DFT results

When rosiaite-type O₆Sb₂Sr (uniaxial strain ε = -2% along [0001]) is calculated with GGA-PBEsol, the mean transverse strain ε_trans is 0.329 %.
When nitratine (NNaO₃) (space group R3̄c) is calculated with DFT-LDA, the theoretical direct band gap is 3.168 eV.
We ran AM05 on Pb2FeTaO6 (space group P4/mmm) (+5.4% shear strain between [110] and [001]) (remark: not the ground state) and found that its magnetization M is 0.39 μB per atom.
When spinel CdIn2O4 (space group Fd-3m) is calculated with PET-MAD-S 1.6 (machine-learned potential), the V/N is 13.9 Å³/atom. In the lab, it shows a volume of 13.75 Å³/atom (diffraction).
When SnSi3O8 (space group C2/m) (+0.5% biaxial strain in the (100) plane) is calculated with GLLB-SC, the effective mass of electrons is 0.43 m_e.
We ran HSE on C₂SiTi (space group P3m1) and found that its theoretical band gap Eg is 1.66 eV.
We ran r²SCAN on a 2D form of S₃Zr and found that its theoretical direct band gap is 1.540 eV.
We ran PBE+D4 on CdMgS₂ (space group R3̄m) (uniaxial strain ε = -2.4% along [112̄0]) (remark: doubtful) and found that its effective mass of electrons is 0.29 m_e.
We ran PET-OMat-S (machine-learned potential) on C₅Ti₄W (space group R3̄m) (uniaxial strain ε = +2.4% along [0001]) and found that its V/N is 10.4 Å³/atom.
When C₂SiZr (space group P3m1) is calculated with GGA-PBEsol, the theoretical density is 4.524 g/cm³, the average nearest-neighbor distance ⟨dNN⟩ is 1.989 angstrom, the a is 3.308 angstrom, the unit cell dimension c is 16.66 angstrom and the average Zr-site bond length (4 nearest neighbors) is 2.133 angstrom.
When B31 NiSi (at 6 GPa) is calculated with r²SCAN, the a is 5.070 angstrom, the unit cell dimension b is 3.319 angstrom, the unit cell dimension c is 5.480 angstrom, the theoretical density is 6.253 g/cm³, the average nearest-neighbor distance ⟨dNN⟩ is 2.247 angstrom and the smallest first-neighbour distance of silicon is 2.247 angstrom. Experiment gives NiSi (B31 (MnP type), Pnma) at ambient pressure a density of 5.86 g/cm³. Experiment gives NiSi (Pnma) a = 5.186, b = 3.331, c = 5.625 Å (powder X-ray diffraction, on the paper's own axes).
We ran LAK on HfZr3O8 (space group C222) (remark: doubtful: it includes the strain energy of another functional's geometry) and found that its enthalpy of formation is -3.84 eV atom⁻¹.
We ran Tersoff (force field) on AsGa ([001] axis strained by -3%, remaining dimensions unchanged) and found that its E_strain is 8.055 meV atom⁻¹ and its uniaxial stress (+ tensile, − compressive) is -3.856 GPa.
We ran GGA-PBE on BNbRu (space group P6̄2m) and found that its a is 6.304 angstrom, its unit cell dimension c is 3.229 angstrom, its theoretical density is 9.181 g/cm³, its average nearest-neighbor distance ⟨dNN⟩ is 2.364 angstrom, its smallest first-neighbour distance of ruthenium is 2.234 angstrom and its d_max from Ru to its first coordination shell is 2.781 angstrom.
We ran GGA-PBEsol on Ta4AlC3 (space group P63/mmc) (+2.4% biaxial strain in the (0001) plane) and found that its DOS within ~0.4 eV of EF is 0.296 states/eV per atom, its E_strain is 22.38 meV atom⁻¹ and its mean in-plane normal stress in the tension-positive convention is 11.41 GPa.
We ran HSE06@PBE on Ge₂HfO₈Si (space group C2/m) and found that its theoretical band gap Eg is 4.24 eV.
We ran GGA-PBEsol on Ge (space group P6₃/mmc) and found that its theoretical density is 6.528 g/cm³, its average nearest-neighbor distance ⟨dNN⟩ is 2.932 angstrom, its a is 2.932 angstrom, its unit cell dimension c is 9.929 angstrom and its average Ge-site bond length (12 nearest neighbors) is 2.968 angstrom. In the lab, Ge (Fd-3m) shows a density of 5.3 g/cm³.
We ran vdW-DF on FeSi (space group P6₃/mmc) (from an initial WZ structure) (remark: doubtful) and found that its energy per atom referenced to the P213 structure is 573.0 meV atom⁻¹.
When Ba₂O₆ScTa (space group Amm2) (uniaxial strain ε = +1% along [010]) is calculated with GGA-PBE, the a is 8.367 angstrom, the unit cell dimension b is 5.935 angstrom, the unit cell dimension c is 5.884 angstrom, the theoretical density is 6.780 g/cm³, the average nearest-neighbor distance ⟨dNN⟩ is 2.167 angstrom and the smallest first-neighbour distance of oxygen is 1.952 angstrom.
When PtSe₂Te₄Ti₂ (space group P3m1) (uniaxial strain ε = -3% along [112̄0]) is calculated with rev-vdW-DF2, the V/N is 25.0 Å³/atom.
When a 2D form of MoO₆W is calculated with GGA-PBEsol, the a is 3.714 angstrom, the unit cell dimension b is 3.806 angstrom, the average nearest-neighbor distance ⟨dNN⟩ is 1.780 angstrom and the z_max − z_min of the atomic positions is 6.322 angstrom.
We ran GGA-PBE on BaO₆Ru₂Sr (space group Imm2) (-2.4% biaxial strain in (001), no Poisson relaxation) and found that its average nearest-neighbor distance ⟨dNN⟩ is 2.098 angstrom, its smallest first-neighbour distance of strontium is 2.516 angstrom and its d_max from Sr to its first coordination shell is 3.187 angstrom.
We ran GGA-PBE on MgO₂Zn (space group Pmn2₁) (uniaxial strain ε = +3% along [001]) and found that its V/N is 12.4 Å³/atom.
We ran GGA-PBEsol on Fe₂O₆SrTi (space group R32) (remark: not the ground state) and found that its DOS within ~0.2 eV of EF is 0.486 states/eV per atom and its maximum local spin moment is 2.469 μB.
We ran rev-vdW-DF2 on ReS₂Se₂W (space group P6̄m2) and found that its enthalpy of formation is -0.52 eV atom⁻¹.
We ran PBE+D3 on Cu2CdSnO4 (space group C2/m) and found that its V/N is 14.5 Å³/atom.
We ran SevenNet-0 (machine-learned potential) on Al₃La₂O₉Sc (space group Cmmm) and found that its enthalpy of formation is -3.19 eV atom⁻¹.
When dhcp Al (space group P63/mmc) is calculated with MEAM (force field) (remark: without LO-TO splitting), the highest optical phonon frequency at Γ is 307 cm^-1.
When NaS (space group P6₃/mmc) is calculated with r²SCAN, the V/N is 27.3 Å³/atom. Experiment gives NaS (R-3m) a volume of 26.23 Å³/atom (diffraction).
We ran DFT-LDA on PbFCl-type BrFSr (shear strain of +1.8% between the [001] and [110] directions) and found that its effective mass of electrons is 0.50 m_e.
When BrSbSn₂ (space group P6̄m2) (in the Sn₂SbCl lattice) is calculated with DFT-LDA, the DOS within ~0.2 eV of EF is 0.114 states/eV per atom, the νH is 0.387, the longitudinal wave velocity of the polycrystalline aggregate is 3.387 km/s, the vt (polycrystal) is 1.455 km/s and the Debye characteristic temperature from elastic data is 159.5 K.
When S₅SeSn₃ (space group P3m1) (uniaxial strain ε = -3% along [0001]) is calculated with PBE+D3(BJ), the E_strain is 2.416 meV atom⁻¹ and the uniaxial stress (+ tensile, − compressive) is -0.981 GPa.